Simulation summary

At the r2SCAN level, the neutral silicon vacancy (site 5 of 5) in ordered Si2.5Ge0.5C2 [Cm] (30-atom cell) shows a mean outward shift of the defect site's first shell of neighbours of 0.010 Å and a largest shift of a host atom of 1.869 Å.

According to MACE-MPA-0 (machine-learned potential), the (010) surface of TaNbP2 [Pc] (14.1 Å film) has a surface energy of 2.00 J/m².

At the PBE0 level, a (11-20)-oriented InGa2PAs2 surface [P3m1] (4.1 Å film) shows a calculated smallest direct gap of 3.152 eV.

According to LDA, Ge4SSeTe2 [Pm] has a calculated smallest direct gap of 0.593 eV.

At the PBE level, a (010)-oriented NbWGe2Si2 surface [Cm] (9.8 Å film) shows a calculated band gap of 0.00 eV.

According to PBEsol+D3, the (100) surface of CaCdF4 [C2/m] (12.5 Å film) has an electron affinity of 3.45 eV.

According to PBEsol, the neutral niobium vacancy in NbSiAs [P4/nmm] (24-atom cell, from the pure elements) has a formation energy of 3.89 eV.

At the PBE level, the (110) surface of Sc3Al2N5 [I4/mmm] (6.5 Å film) shows a calculated band gap of 1.04 eV.

At the PBEsol level, Pd3PtSe4S4 [P-1] shows a formation energy of -0.29 eV per atom.

According to SevenNet-0 (machine-learned potential), selenium substituting for arsenic in In3NAsSb [P3m1] (1 in 4) has a substitution energy of -0.77 eV.

At the LDA level, the (110) surface of WNi [P4/mmm] (3.7 Å film) shows a work function of 4.69 eV.

According to HSE06@PBE, the (111) surface plane of diamond (carbon) (10.3 Å film, hydrogen-capped) has an ionization potential of 4.12 eV.

At the r2SCAN level, Se substituting for Cl in CdCl2-type NiCl2 [R-3m] (under -4.5% of biaxial strain in the (0001) plane, 12.5% Se) shows a net spin moment of the cell of 7 μB and a largest spin moment on one atom of 1.568 μB.

At the rev-vdW-DF2 level, PbGePBr [Pmn21] shows a mean electron effective mass of 0.33 electron masses.

At the PBEsol level, a (110)-oriented B2 CoFe surface [Pm-3m] (4.0 Å film) shows a net magnetic moment of 2.25 μB per atom.

According to PBE+D3(BJ), zinc-blende indium antimonide has a volume of 34.8 Å³ per atom. In the lab, InSb (F-43m) shows a volume of 33.85 Å³/atom (diffraction).